## triclinic C₁₈H₁₂N₄ in P-1, triclinic, under 0.5 GPa pressure
LDA results
remark: doubtful
hole mass (harmonic mean over directions): 0.777 m_e

## PbSnO3 in I4/mcm, -0.75% biaxial strain in the (001) plane
HSE06 results
calculated band gap: 3.05 eV
experiment: unstrained PbSnO3 (Fd-3m): band gap 2.8 eV (powder, UV-vis diffuse reflectance)

## tetragonal HfCo₂Al₅ in I4/mmm, tetragonal
PET-OMat-S (machine-learned potential) results
lowest optical phonon at the zone centre (negative if imaginary): 130.7 cm⁻¹

## LuMn2Sn2 in I4/mmm, -1.5% biaxial strain in the (100) plane
MACE-MPA-0 (machine-learned potential) results
remark: not the ground state
energy relative to the unstrained cell: 1.999 meV/atom
mean in-plane stress, positive in tension: -1.076 GPa

## A15 niobium-tin in Pm-3n, cubic, +2.4% uniaxial deformation along [001]
HSE06 results
density of states within about 0.2 eV of the Fermi level: 0.764 states/eV per atom
energy relative to the unstrained cell: -5.369 meV/atom
uniaxial stress, positive in tension: 2.118 GPa

## rhombohedral magnesium nitride (Mg₃N₂) in R-3c, rhombohedral
MN15-L results
calculated band gap: 1.73 eV
experiment: Mg3N2 (anti-bixbyite, Ia-3): band gap 2.8 eV

## phenacite-type germanium nitride, +1% (11-20) biaxial strain
MACE-MPA-0+D3(BJ) (machine-learned potential) results
energy relative to the unstrained cell: 2.075 meV/atom
mean in-plane stress, positive in tension: 2.731 GPa

## double perovskite Ba₂YSbO₆ in Fm-3m, cubic, [110]–[001] shear strain: +4.5%
PBEsol results
mean electron mass: 0.41 electron masses

## CaAuZn2Ga in I4mm
PBEsol results
calculated band gap: 0.00 eV

## monoclinic NbW₂Se₆ in Cm, monoclinic
optB88-vdW results
remark: doubtful: it includes the strain energy of another functional's geometry
energy of formation: -0.63 eV per atom

## rhombohedral ordered Hg₀.₄Mg₀.₆S₀.₂Se₀.₈ in R3m, rhombohedral
HSE06 results
lattice constant a: 4.241 Å
lattice constant c: 51.66 Å
density: 5.088 g/cm³
mean distance to the nearest neighbour: 2.564 Å
shortest distance from S to its first shell of neighbours: 2.447 Å
longest distance from S to its first shell of neighbours: 2.582 Å

## tetragonal ordered TaW₀.₈Mo₀.₂ in P4/mmm, tetragonal, +3% uniaxial deformation along [110]
PBEsol+DMFT results
calculated band gap: 0.00 eV

## rhombohedral Sr₃Bi₂O₈ in R-3m, rhombohedral, same cell size and shape as Sr₃V₂O₈
HSE06 results
calculated band gap: 3.00 eV

## monoclinic Ag₂HgSnSTe₃ in Cc, monoclinic
N12 results
shear modulus (Hill average): 13.97 GPa
Young's modulus (Hill average): 37.63 GPa
Poisson's ratio (Hill average): 0.347
longitudinal speed of sound in a polycrystal: 3.062 km/s
transverse speed of sound in a polycrystal: 1.482 km/s
elastic Debye temperature: 157.8 K

## trigonal mercury telluride (HgTe) in P3₂21, trigonal
PBEsol results
onset of strong absorption (10 per μm): 1.428 eV
reflectance at 589 nm: 55.80 %
refractive index at 589 nm: 4.349
extinction coefficient at 589 nm: 3.278
refractive index at 193 nm: 1.181
extinction coefficient at 193 nm: 1.791
experiment: HgTe (F-43m): refractive index 3.7

## trigonal PdCu₂Te₆ in P-31m, trigonal, +0.5% (0001) biaxial strain
PBEsol+DMFT results
largest lasting moment of a d shell in the paramagnet: 0.013 μB
largest instantaneous moment of a d shell: 0.811 μB
mass enhancement of the quasiparticles: 1.005